Calculated properties

Q: What does PET-OMAD, Reuss's bound at 300 K, on a structure that the potential relaxed and DFT didn't give for AlB2-type hafnium diboride?
A: The K_0 is 228 GPa.
Experimentally, it has a bulk modulus of 222 GPa.

Q: What does revTPSS, Reuss's bound, as under hydrostatic pressure give for mullite-type BiMn₂O₅?
A: The K_0 is 145 GPa.
In the lab, it shows a bulk modulus of 138 GPa (synchrotron powder XRD in diamond anvil cell).

Task: estimate the r2SCAN+D3 result for calcium tungstate (CaWO₄) [I4₁/a, no. 88].
Answer: K_0 88 GPa
Experimentally, CaWO4 (I41/a) has a bulk modulus of 78 GPa.

Q: What does AM05 give for LaPO4 [P21/c]?
A: The K_0 is 107 GPa.
Experiment gives it a bulk modulus of 99 GPa (monazite).

Q: What does HSE06+D3 give for galenobismutite (PbBi₂S₄)?
A: The K_0 is 60 GPa.
When it is measured, the bulk modulus is 51 GPa (galenobismutite, single crystal, third-order Birch-Murnaghan fit to 20.9 GPa, X-ray diffraction under pressure).

Q: What does r2SCAN give for lanthanum hexaboride (LaB₆) [Pm3̄m, no. 221]?
A: The K_0 is 181 GPa.
In the lab, it shows a bulk modulus of 163.2 GPa (single crystal, 300 K, derived from measured elastic constants, sound velocity).

Task: estimate the r2SCAN+U result for spinel ZnFe2O4 [Fd-3m].
Answer: K_0 184 GPa
As measured, it has a bulk modulus of 174.8 GPa (franklinite, adiabatic, ultrasonic).

Q: What does OFR2 give for B1 hafnium carbide?
A: The K_0 is 249 GPa.
As measured, it has a bulk modulus of 241 GPa (298 K).

Task: estimate the LAK result for vanadium aluminum carbide MAX phase [P6₃/mmc, no. 194].
Answer: K_0 187 GPa
Experiment gives it a bulk modulus of 201 GPa (MAX phase).

Q: What does PBE0 give for sodium β-alumina (NaAl₁₁O₁₇)?
A: The K_0 is 166 GPa.
Experiment gives NaAl11O17 (P63/mmc) a bulk modulus of 150 GPa (β-Al2O3).

Task: estimate the vdW-DF-cx result for B1 ytterbium arsenide.
Answer: K_0 66 GPa
Measurements on it find a bulk modulus of 85 GPa (295 K, synchrotron powder X-ray diffraction under pressure).

Task: estimate the rVV10 result for iron oxychloride (FeOCl) [Pmmn, no. 59].
Answer: K_0 44 GPa
Measurements on it find a bulk modulus of 45 GPa (FeOCl type, 6 K, XRD equation of state).

Q: What does optB86b-vdW give for KAl₃(SO₄)₂(OH)₆ [R3̄m, no. 166]?
A: The K_0 is 66 GPa.

Task: estimate the PET-MAD, Reuss's bound at 300 K, on a structure that the potential relaxed and DFT didn't result for Ti₂InC [P6₃/mmc, no. 194].
Answer: K_0 130 GPa
As measured, it has a bulk modulus of 148 GPa (MAX phase).

Task: estimate the PET-MAD, Reuss's bound at 300 K, on a structure that the potential relaxed and DFT didn't result for rhombohedral lanthanum aluminate [R3̄c, no. 167].
Answer: K_0 173 GPa
As measured, it has a bulk modulus of 190 GPa.

Task: estimate the BEEF-vdW result for tetragonal TlInSe2 [I4/mcm].
Answer: K_0 22 GPa

Task: estimate the r2SCANh result for layered perovskite distrontium ruthenate [I4/mmm, no. 139].
Answer: K_0 148 GPa

Task: estimate the r2SCANh result for cobalt(II,III) oxide (Co₃O₄) [Fd3̄m, no. 227].
Answer: K_0 231 GPa
In experiments on it, the bulk modulus is 190.5 GPa (polycrystal, 295 K, resonant ultrasound spectroscopy).

Task: estimate the PBE, Reuss's bound, as under hydrostatic pressure result for MnSiO3 [P21/c].
Answer: K_0 34 GPa
Measurements on it find a bulk modulus of 102 GPa (clinopyroxene P21/c).

Q: What does rVV10, Reuss's bound, as under hydrostatic pressure give for α-As2Te3 [C2/m]?
A: The K_0 is 27 GPa.
When it is measured, the bulk modulus is 24 GPa (powder, high-pressure X-ray diffraction).

Q: What does PET-OMat, Reuss's bound at 300 K, on a structure that the potential relaxed and DFT didn't give for hcp terbium [P6₃/mmc, no. 194]?
A: The K_0 is 33 GPa.
In experiments on it, the bulk modulus is 38.7 GPa (CRC handbook value).

Task: estimate the rev-vdW-DF2 result for perovskite potassium nickel trifluoride [Pm3̄m, no. 221].
Answer: K_0 83 GPa
Experimentally, KNiF3 (Pm-3m) has a bulk modulus of 83.41 GPa (perovskite, 298 K, isothermal, ultrasonic pulse).

Task: estimate the r2SCAN, Reuss's bound, as under hydrostatic pressure result for orthorhombic yttrium barium copper oxide.
Answer: K_0 121 GPa
In the lab, Ba2YCu3O7 (Pmmm) shows a bulk modulus of 103 GPa (oxygen-deficient O7-δ, high-pressure X-ray diffraction).

Task: estimate the optB88-vdW result for skutterudite cobalt triarsenide.
Answer: K_0 112 GPa
Experimentally, it has a bulk modulus of 101 GPa (skutterudite).